Computed values

Within r2SCAN, SrZn2MoN4 (No. 40) is found to have a magnetization M of 0.0 μB per atom.

triclinic RhBi2 was studied in r²SCAN+rVV10, where its magnetization M equals 0.0 μB per atom.

Within r2SCAN, TiCrAs (No. 189) is found to have a magnetization M of 0.7 μB per atom.

SnSe3 (P1) was studied in r²SCAN+rVV10, where its magnetization M equals 0.0 μB per atom.

Co2Zr2TaN5 (No. 12) was studied in r2SCAN, where its magnetization M equals 0.0 μB per atom.

La2MoO5 (No. 83) was studied in r2SCAN, where its magnetization M equals 0.0 μB per atom.

CrNb5O6 (No. 139) was studied in r2SCAN, where its magnetization M equals 0.0 μB per atom.

ScIn3O6 (No. 2) was studied in r2SCAN, where its magnetization M equals 0.0 μB per atom.

Within r2SCAN, Cu4HfO4 (P4/mmm) is found to have a magnetization M of 0.0 μB per atom.

Within r2SCAN, Hf3N4 (Pnma) is found to have a magnetization M of 0.0 μB per atom.

Within r²SCAN+rVV10, Zn2ZrS4 (No. 6) is found to have a magnetization M of 0.0 μB per atom.

Sc3Si4Bi3 (No. 123) was studied in r²SCAN+rVV10 (remark: the magnetic order is undecided), where its magnetization M equals 0.0 μB per atom.

Within r2SCAN, CoBe3 (No. 225) (remark: the magnetic order is undecided) is found to have a magnetization M of 0.0 μB per atom.

Within r2SCAN, NiTi6N7 (No. 148) is found to have a magnetization M of 0.0 μB per atom.

ZrVSbO7 (No. 14) was studied in r²SCAN+rVV10, where its magnetization M equals 0.0 μB per atom.

Within r²SCAN+rVV10, SnNb2O5 (No. 7) is found to have a magnetization M of 0.0 μB per atom.

Within r2SCAN, InPaO4 (No. 91) is found to have a magnetization M of 0.0 μB per atom.

Within HSE06, orthorhombic FeGaO3 (Pna21) is found to have a magnetization M of 0.0 μB per atom. Experiment gives it a saturation moment per atom of 0.09 μB (orthorhombic Pc2_1n, ceramic, 5 K, vibrating sample magnetometry).

RuO4 (I-43m) was studied in r²SCAN+rVV10, where its magnetization M equals 0.0 μB per atom.

Fe4NiRh (No. 123) was studied in r2SCAN, where its magnetization M equals 2.3 μB per atom.

Within r²SCAN+rVV10, BiCu3O4 (No. 1) is found to have a magnetization M of 0.0 μB per atom.

Ba5CAs2 (No. 5) was studied in r2SCAN, where its magnetization M equals 0.0 μB per atom.

CsK2LiGe2Si2 (No. 19) was studied in r2SCAN, where its magnetization M equals 0.0 μB per atom.

Within r2SCAN, Sc2C (No. 164) is found to have a magnetization M of 0.0 μB per atom.

Within r²SCAN+rVV10, Sc2S5 (No. 71) is found to have a magnetization M of 0.0 μB per atom.

Within r²SCAN+rVV10, AlGeBi (No. 25) is found to have a magnetization M of 0.0 μB per atom.

Within r2SCAN, Ag22Cd14Zn8S9 (No. 115) is found to have a magnetization M of 0.0 μB per atom.

Within r2SCAN, ZrMo2N4 (No. 57) is found to have a magnetization M of 0.0 μB per atom.

Within r2SCAN, MnFe2O4 (No. 148) is found to have a magnetization M of 0.0 μB per atom. Experimentally, MnFe2O4 (spinel, Fd-3m) has a saturation moment per atom of 0.657 μB.

LiHgTe2 (No. 166) was studied in r²SCAN+rVV10, where its magnetization M equals 0.0 μB per atom.

Within r2SCAN, Ga5Si (No. 51) is found to have a magnetization M of 0.0 μB per atom.

Within r²SCAN+U, Cu3NiO6 (No. 164) (remark: the magnetic order is undecided) is found to have a magnetization M of 0.1 μB per atom.